Calculated properties

Within MS2, cubic Ta₃VC₄ (space group Pm-3m) is found to have an average DOS within approximately ±0.2 eV of the Fermi level of 0.427 states/eV per atom.

monoclinic AgCd₂GaS₄ (space group Pm) (cell parameters taken from AgCd₂GaSe₄) was studied in HSE, where its calculated band gap Eg equals 0.64 eV. In the lab, unstrained AgCd2GaS4 (Pmn21) shows a band gap of 2.15 eV (300 K).

tetragonal Nb₈Re (space group I4/mmm) (at a pressure of 8 GPa) was studied in GAM, where its average DOS within approximately ±0.2 eV of the Fermi level equals 1.117 states/eV per atom.

Within PBEsol+DMFT, tetragonal Mn₂CuIn₃ (space group P4/mmm) is found to have a largest long-lived d-shell local moment in the paramagnetic state of 3.533 μ_B and a largest instantaneous d-electron local moment of 3.671 μ_B.

trigonal Ni₂In₃ (space group P-3m1) was studied in r²SCAN, where its calculated band gap Eg equals 0.00 eV.

Within MACE-MPA-0 (machine-learned potential), tetragonal LaScOSe₂ (space group P4/nmm) is found to have a lowest zone-centre optic mode frequency (negative when imaginary) of 36.95 cm^-1.

Within WC, orthorhombic Sc₂MnCuSn₄ (space group Amm2) is found to have a net magnetization of 0.26 μ_B/atom.

trigonal Mn₂Ga₃ (space group P-3m1) was studied in LDA, where its ΔEf equals -0.07 eV atom⁻¹.

trigonal Mo₃Co₂NiSi₃ (space group P3m1) (ε = +2% along [1-100], all other strain components zero) was studied in r2SCAN+rVV10, where its calculated band gap Eg equals 0.00 eV.

Within MACE-MPA-0 (machine-learned potential), monoclinic Ge₂Bi₂S₅ (space group Cm) is found to have a cell volume per atom of 26.0 A^3/atom.

rhombohedral Sn₅STe₄ (space group R-3m) (biaxial ε∥ = -1%, (10-10) plane) was studied in r²SCAN, where its cell volume per atom equals 30.2 A^3/atom.

HfZr2PtAu2Al3 (space group Amm2) (-1.5% biaxial strain in the (001) plane) was studied in r²SCAN, where its spectral reflectance at 589 nm equals 51.36 %, its refractive index n (λ = 589 nm) equals 3.530, its extinction coefficient at 589 nm equals 2.917, its refractive index n (λ = 193 nm) equals 1.919 and its extinction coefficient at 193 nm equals 2.112.